Computed values

KTlCr2F6 (Fm-3m) was studied in PBEsol, where its largest spin moment on one atom equals 3.686 μB.
Within vdW-DF-cx, NiPS3 (C2/m, No. 12) ((001) in-plane biaxial strain of +1%) is found to have a largest spin moment on one atom of 1.016 μB. In the lab, unstrained NiPS3 (C2/m) shows an ordered moment of 1.05 μB (for Ni, by neutron diffraction).
Within LDA, ReMo2NbS8 (P3m1, No. 156) ((0001) in-plane biaxial strain of -3%) (remark: doubtful) is found to have a largest spin moment on one atom of 0.000 μB.
HgMnRbCsF6 (I-4m2, No. 119) was studied in r²SCAN, where its largest spin moment on one atom equals 2.648 μB.
Within HSE06, Fe2Sr2O5 (P4/mmm, No. 123) is found to have a largest spin moment on one atom of 4.171 μB. When Fe2Sr2O5 (Pnma) is measured, the ordered moment is 4.5 μB (for Fe, 77 K).
Nb2CrRbO7 (Pmc2_1, No. 26) was studied in PBE+U, where its largest spin moment on one atom equals 3.010 μB.
Within r²SCAN, FeMo2V6O18 (C2, No. 5) is found to have a largest spin moment on one atom of 3.540 μB.
BiV2O6 (P4_2/mnm, No. 136) was studied in PBE+U, where its largest spin moment on one atom equals 0.930 μB.
NbNi3Ag2O8 (R-3m, No. 166) was studied in PBE+U, where its largest spin moment on one atom equals 1.670 μB.
Within LDA, Cr4NiMgO8 (F-43m, No. 216) (+3.6% biaxial strain parallel to (111), zero out-of-plane strain) is found to have a largest spin moment on one atom of 2.742 μB.
Bi2CrNiO6 (C2/c) was studied in r²SCAN, where its largest spin moment on one atom equals 2.290 μB.
Within r²SCAN, Cr4LiNa2O8 (Pmmn, No. 59) is found to have a largest spin moment on one atom of 2.750 μB.
V2FeC2 (Pnnm, No. 58) was studied in PBE, where its largest spin moment on one atom equals 1.000 μB.
Within PBEsol, NiO (R-3m) (+2% uniaxial strain along [11-20], other dimensions held) is found to have a largest spin moment on one atom of 1.277 μB, an energy relative to the unstrained cell of 3.199 meV/atom and a uniaxial stress, positive in tension of 6.187 GPa. Experimentally, unstrained NiO (NaCl type, rhombohedrally distorted, R-3m) has an ordered moment of 1.8 μB (for Ni).
CrYO3 (Pnma, No. 62) (ferromagnetic (001) sheets with alternating magnetization) was studied in AM05, where its largest spin moment on one atom equals 2.556 μB. Experimentally, CrYO3 (Pnma) has an ordered moment of 2.45 μB (for Cr, at 12 K, by neutron diffraction, on a powder).
Within PBEsol, Fe3CrO6 (R3, No. 146) ((0001) in-plane biaxial strain of -2%) is found to have a largest spin moment on one atom of 3.567 μB.